PdSe (P4$_{2}$/m, No. 84), (121) face by DFT-r2SCAN => ionization energy 5.58 eV
AlF$_{3}$ (Cmcm, No. 63), (110) face by DFT-r2SCAN => ionization energy 10.55 eV
monoclinic AlNbO$_{4}$, (001) face by DFT-r2SCAN => ionization energy 7.15 eV
KSn$_{3}$As$_{3}$ (Pnma, No. 62), (001) face by DFT-r2SCAN => ionization energy 3.62 eV
brannerite-type ZnV2O6 (C2/m), (201) surface by r2SCAN+rVV10 => ionization energy 8.45 eV
Ba3SnO5 (I4/mcm), (101) surface by DFT-r2SCAN => ionization energy 4.33 eV
Ba2CuO2Cl (R-3m), (10-14) surface by r2SCAN+rVV10 => ionization energy 3.46 eV
Na2Sn2Se3 (P21/c), (100) surface by r2SCAN+rVV10 => ionization energy 4.36 eV
CdZn$_{4}$O$_{5}$ (Cc, No. 9), (010) face by DFT-r2SCAN => ionization energy 5.77 eV
LaAgOSe (P4/nmm, No. 129), (102) face by DFT-r2SCAN => ionization energy 4.25 eV
calcite-type LuBO$_{3}$, (10$\bar{1}$4) face by DFT-r2SCAN => ionization energy 6.49 eV
tetragonal BiOBr (P4/nmm, No. 129), (001) face by r2SCAN+rVV10 => ionization energy 7.44 eV; vs experimental value: BiOBr (P4/nmm): ionisation energy 5.94 eV (as-prepared powder, UPS)
MgHgZn$_{2}$Se$_{4}$ (I$\bar{4}$2m, No. 121), (102) face by r2SCAN+rVV10 => ionization energy 5.99 eV
Ge$_{4}$Te$_{3}$S (Pmn2$_{1}$, No. 31), (110) face by DFT-r2SCAN => ionization energy 4.79 eV
La$_{2}$(CN$_{2}$)$_{3}$ (C2/m, No. 12), (100) face by r2SCAN+rVV10 => ionization energy 5.24 eV
CuMg$_{2}$V$_{2}$O$_{8}$ (P2$_{1}$/c, No. 14), (101) face by r2SCAN+U+rVV10 => ionization energy 7.50 eV
Mg$_{2}$HgZnSe$_{4}$ (I$\bar{4}$2m, No. 121), (102) face by DFT-r2SCAN => ionization energy 6.15 eV
MgTiN$_{2}$ (R$\bar{3}$m, No. 166), (10$\bar{1}$4) face by DFT-r2SCAN => ionization energy 4.31 eV
HgV$_{2}$O$_{6}$ (Pbcn, No. 60), (010) face by r2SCAN+rVV10 => ionization energy 8.11 eV
GeSiS$_{3}$ (P2$_{1}$/c, No. 14), (100) face by r2SCAN+rVV10 => ionization energy 6.07 eV
GdFeO3-type YVO$_{3}$, (121) face by r2SCAN+rVV10 => ionization energy 3.95 eV
cadmoselite (CdSe), (10$\bar{1}$0) face by r2SCAN+rVV10 => ionization energy 5.97 eV; vs experimental value: CdSe (P63mc): ionisation energy 6.62 eV (photoemission)
Ba$_{5}$Si$_{8}$O$_{21}$ (C2/c, No. 15), (100) face by DFT-r2SCAN => ionization energy 5.75 eV
Ba$_{3}$Hf$_{2}$O$_{7}$ (I4/mmm, No. 139), (001) face by DFT-r2SCAN => ionization energy 3.94 eV